Calculated properties

When SrLaGaO4 (I4mm) (+1.5% biaxial strain in the (110) plane) is calculated with PET-OMat-S+D3(BJ) (machine-learned potential), the volume is 13.6 Å³/atom. We ran RPBE on scandium orthoaluminate (R3c) (-2.4% uniaxial strain parallel to [0001]) and found that its energy relative to the unstrained cell is 3.941 meV/atom and its uniaxial stress, positive in tension is -5.146 GPa. We ran PBE on wurtzite indium monoarsenide (P6₃mc) and found that its volume is 29.4 Å³/atom. In the lab, InAs (F-43m) shows a volume of 27.79 Å³/atom (diffraction). We ran PBEsol on InGaAlAs₃ (Imm2) and found that its lattice constant a is 4.101 Å, its lattice constant b is 4.108 Å, its lattice constant c is 17.46 Å, its density is 4.927 g/cm³ and its mean distance to the nearest neighbour is 2.491 Å. When ordered Hf₀.₄Zr₀.₆S₁.₄Se₀.₆ (P3m1) is calculated with HSE06@PBE, the theoretical band gap is 1.28 eV. We ran GLLB-SC on PbSiS4 (I-4) and found that its hole mass (harmonic mean over directions) is 0.724 m_e. We ran PBEsol on Ba2ZrPbO6 (P4/mmm) (+0.5% biaxial strain in the (110) plane) (remark: doubtful) and found that its hole mass (harmonic mean over directions) is 1.211 m_e. When ordered Sc₀.₅In₀.₅N (P4/mmm) is calculated with r²SCAN, the lattice constant a is 3.238 Å, the lattice constant c is 4.623 Å, the density is 6.432 g/cm³, the mean distance to the nearest neighbour is 2.290 Å, the shortest distance from Sc to its first shell of neighbours is 2.290 Å and the longest distance from Sc to its first shell of neighbours is 2.312 Å. We ran WC on Fe₃Ni₄ (C2/m) (biaxially strained by -1% in the (100) plane) and found that its density of states within about 0.2 eV of the Fermi level is 0.957 states/eV per atom, its spin polarisation near the Fermi level is -66.27 % and its largest spin moment on one atom is 2.706 μB. When ScGaAl₂O₆ (R3) (biaxially strained by +1.5% in the (0001) plane) is calculated with PBE, the lattice constant a is 5.076 Å, the lattice constant c is 13.54 Å, the density is 4.362 g/cm³, the mean distance to the nearest neighbour is 1.935 Å, the shortest distance from Ga to its first shell of neighbours is 1.960 Å and the longest distance from Ga to its first shell of neighbours is 2.181 Å. When ordered Hf₀.₅Ti₀.₅O₂ (Pc) is calculated with PBEsol, the electron effective mass is 1.90 m_e. We ran PBEsol on CrMnTe₂ (P3̄m1) (at the lattice parameters of CrFeTe₂) and found that its mean Fermi velocity is 2.220 10⁵ m/s, its spin polarisation near the Fermi level is -36.29 % and its largest spin moment on one atom is 2.661 μB.